DFT results

crystal & symmetry & system & theory & cell volume per atom [Å³/atom] & observed \\
\hline
monoclinic Ti$_{3}$ZrSi$_{4}$ & Pm & - & PET-OMAD-S (machine-learned potential) & 15 & - \\
Ba2BiTaO6 & R-3 & +2% biaxial strain in the (0001) plane & PET-MAD-S 1.6 (machine-learned potential) & 16 & - \\
hcp Mg & P6$_{3}$/mmc & 8 GPa & MEAM (force field) & 20 & Mg (P63/mmc) at ambient pressure: volume = 23.79 Å³/atom (diffraction) \\
rhombohedral BiLiO$_{3}$ & R$\bar{3}$ & - & GGA-PBEsol & 12 & - \\
trigonal Mg$_{2}$BaP$_{2}$ & P$\bar{3}$m1 & +1.5% (0001) biaxial strain & PET-OMat-S+D3(BJ) (machine-learned potential) & 25 & - \\
monoclinic CuLi$_{3}$B$_{4}$C$_{4}$ & P2/m & uniaxial strain ε = +3% along [001] & GGA-PBEsol & 8 & - \\
hexagonal NbP & P6$_{3}$/mmc & - & PET-MAD-S 1.6 (machine-learned potential) & 16 & - \\
CaF2-type CoSi$_{2}$ & - & 3 GPa & PW91 & 13 & CoSi2 (Fm-3m) at ambient pressure: volume = 12.87 Å³/atom (diffraction) \\
cubic Mg$_{2}$SSe & F$\bar{4}$3m & - & GGA-PBE & 25 & - \\
rhombohedral Pb$_{2}$SSe & R$\bar{3}$m & - & r2SCAN meta-GGA & 28 & - \\
Mg16GdGa12 & I-43m & - & PBE+U & 20 & - \\
hexagonal MgS & P6$_{3}$mc & - & rVV10 & 23 & MgS (Fm-3m): volume = 17.61 Å³/atom (diffraction) \\
wurtzite BeO & - & - & MACE-MPA-0 (machine-learned potential) & 7 & volume = 6.90 Å³/atom (diffraction) \\
rhombohedral SnSi$_{6}$C$_{4}$Ge$_{3}$ & R3m & - & AM05 & 15 & - \\
monoclinic In$_{2}$Al$_{2}$As$_{3}$Bi & Pm & - & r2SCAN meta-GGA & 28 & - \\
3C-Ag & - & 2.5 GPa & r2SCAN meta-GGA & 17 & Ag (Fm-3m) at ambient pressure: volume = 16.87 Å³/atom (diffraction) \\
tetragonal Sc$_{4}$YN$_{5}$ & I4/m & - & r2SCAN meta-GGA & 12 & - \\
orthorhombic NbScCa$_{2}$O$_{6}$ & Pmm2 & - & SevenNet-0 (machine-learned potential) & 14 & - \\
trigonal Zn$_{2}$HgCdS$_{4}$ & P3m1 & - & GGA-PBE & 23 & - \\
Ca2SnVO6 & P4/mmm & - & GGA-PBEsol & 12 & - \\
GeSiO4 & Cmmm & +1% uniaxial strain along [100] & revPBE+D3(BJ) & 9 & - \\
InB5P6 & Cm & - & r2SCAN meta-GGA & 14 & - \\
monoclinic PdPt$_{3}$Si$_{4}$ & Pm & - & LAK & 15 & - \\
cubic InF$_{3}$ & Pm$\bar{3}$m & - & GGA-PBE & 18 & InF3 (R-3c): volume = 15.19 Å³/atom (diffraction) \\
trigonal ZrTiS$_{2}$Se$_{2}$ & P3m1 & - & optB86b-vdW & 22 & - \\
monoclinic Bi$_{2}$Cd$_{3}$S$_{2}$Cl$_{8}$ & C2/m & - & PET-OMAD-S+D3(BJ) (machine-learned potential) & 25 & - \\
monoclinic AlScN$_{2}$ & C2/m & uniaxial strain ε = -2% along [001] & PET-OMat-S (machine-learned potential) & 10 & - \\
hexagonal Sn$_{2}$Mn$_{3}$Ta$_{3}$ & P$\bar{6}$m2 & - & AM05 & 16 & - \\
rhombohedral Al$_{2}$TiCo & R3m & - & GGA-PBEsol & 14 & - \\
orthorhombic NiCo$_{2}$RuSi$_{8}$ & Cmmm & +2% (001) biaxial strain & PET-OMat-S (machine-learned potential) & 14 & - \\
rhombohedral HfLi$_{8}$O$_{6}$ & R$\bar{3}$ & -1.5% (0001) biaxial strain & MACE-MPA-0+D3(BJ) (machine-learned potential) & 9 & - \\
Hg2Zn4Se3Te3 & P3m1 & - & GGA-PBEsol & 27 & - \\